| compound | symmetry | system | theory | remark | result | expt. |
|---|---|---|---|---|---|---|
| Sr2ZnGe2O7 melilite | - | - | the Bethe-Salpeter equation (on r2SCAN's bands) | - | binding energy of the lowest singlet exciton by the Bethe-Salpeter equation 0.614 eV; height of the lowest singlet exciton above the lowest triplet 136.1 meV; best-polarised oscillator strength of the first bright exciton 2.7 per nm³; total oscillator strength of the first bright exciton 1.774 per nm³; separation of the lowest singlet from the first that isn't dark 0.000 meV; height of the first bright exciton above the lowest singlet 0.000 meV | - |
| Sr2OI2 | Ibam | - | G₀W₀@r2SCAN | - | electrons' onset of fast impact ionisation by G0W0 8.97 eV; calculated band gap by G0W0, as the ionisation rates use it 5.26 eV; holes' onset of fast impact ionisation by G0W0 11.6 eV; lifetime of electrons 15 eV above the conduction bottom by G0W0 0.75 fs | - |
| monoclinic CuCrTeO6 | P2_1 | - | r2SCAN+U | the magnetic order is undecided | net magnetic moment 0.00 μB per atom | - |
| tetragonal PrFeGe3(101) slab | I4mm | - | r2SCAN | - | surface energy 1.14 J/m² | - |
| SnVO4 | I41md | temperature: 300 | Boltzmann equation in r2SCAN | - | mean width of the phonons, as a share of their frequency, in r2SCAN at 300 K 7.8 %; share of the lattice thermal conductivity that is tunnelling between modes at 300 K by the Boltzmann equation in r2SCAN 31.13 % | - |
| tetragonal CuIn2PS2 | I-4m2 | - | r2SCAN with independent particles and HSE06's gap, where absorption reaches 1 per μm | - | photon energy at which absorption reaches 1 per μm 0.93 eV | - |
| monoclinic ordered CuAlTe1.5S0.5 | C2 | - | HSE06 | - | volume 25.1 Å³ per atom | - |
| monoclinic Mg2HgTe3 | Cc | - | r2SCAN | - | calculated band gap 1.68 eV | - |
| triclinic TmSbO4 | P-1 | - | HSE06 | 4f levels left out | calculated least direct gap 4.40 eV; calculated band gap with spin-orbit coupling 4.33 eV | - |
| cubic Sc4Ge3(100) slab | I-43d | - | r2SCAN | - | surface energy 1.40 J/m² | - |
| tetragonal ordered Mg0.5Hg0.5Se | I-42d | - | HSEsol, of the electrons alone, at long wavelengths | - | birefringence 0.022; refractive index 2.487 | - |
| tetragonal CsTaN2 | I-42d | - | HSE06 | - | calculated band gap 3.20 eV | CsTaN2 (Fd-3m): band gap 2.2 eV (powder, diffuse reflectance) |
| hexagonal NaCd2(0001) slab | P6/mmm | - | r2SCAN+rVV10 | - | surface energy 0.53 J/m² | - |
| orthorhombic BaZn2Si2O7 | Cmcm | - | r2SCAN | - | formation energy -2.68 eV per atom | - |
| tetragonal Hf2CuSi2(211) slab | P4/mbm | - | r2SCAN | - | surface energy 1.76 J/m² | - |
| orthorhombic Sc3Ni4Ge4 | Immm | - | r2SCAN | - | net magnetic moment 0.00 μB per atom | - |
| monoclinic Sc6Sb5Se | C2/m | - | isotropic Eliashberg theory in r2SCAN | - | superconducting temperature by isotropic Eliashberg theory 0.0 K | - |
| Ag2MgSiTeS3 | Cm | - | r2SCAN | - | lattice thermal conductivity in its best direction at 300 K by the Boltzmann equation in r2SCAN 1.13 W/(m K) | - |
| Hf4C3N | R-3m | - | r2SCAN | - | resistivity at 300 K of a square wire 8 nm wide in r2SCAN 32.5 μΩ cm | - |
| Ag2Al2Te3Se | C2 | - | r2SCAN+rVV10 | - | formation energy -0.47 eV per atom | - |
| chalcopyrite zinc tin phosphide | I-42d | - | r2SCAN+rVV10 | - | lattice thermal conductivity along a at 300 K by the Boltzmann equation in r2SCAN 39.90 W/(m K); lattice thermal conductivity along b at 300 K by the Boltzmann equation in r2SCAN 39.90 W/(m K); lattice thermal conductivity along c at 300 K by the Boltzmann equation in r2SCAN 41.15 W/(m K); free path beyond which half of the heat is carried at 300 K by the Boltzmann equation in r2SCAN 437.3 nm; mean lattice thermal conductivity with one isotope of each element at 300 K by the Boltzmann equation in r2SCAN 46.45 W/(m K); share of the heat-carrying phonons' scattering that is by four-phonon collisions at 300 K by the Boltzmann equation in r2SCAN 15.9 % | thermal conductivity 4.2 W/(m K) (polycrystal, 300 K, flash thermal diffusivity) |
| monoclinic ordered CuGaTe0.5S1.5 | C2 | - | r2SCAN | - | net magnetic moment 0.00 μB per atom | - |
| triclinic Al2Si4O10(O2) | P-1 | - | r2SCAN+rVV10 | - | lattice thermal conductivity along a at 300 K by the Boltzmann equation in r2SCAN 26.92 W/(m K); lattice thermal conductivity along b at 300 K by the Boltzmann equation in r2SCAN 27.77 W/(m K); lattice thermal conductivity along c at 300 K by the Boltzmann equation in r2SCAN 3.11 W/(m K); free path beyond which half of the heat is carried at 300 K by the Boltzmann equation in r2SCAN 38.9 nm; mean lattice thermal conductivity with one isotope of each element at 300 K by the Boltzmann equation in r2SCAN 19.89 W/(m K); share of the heat-carrying phonons' scattering that is by four-phonon collisions at 300 K by the Boltzmann equation in r2SCAN 7.9 % | - |
| triclinic Ba3Ga4O9 | P-1 | - | r2SCAN+rVV10 | - | formation energy -2.57 eV per atom | - |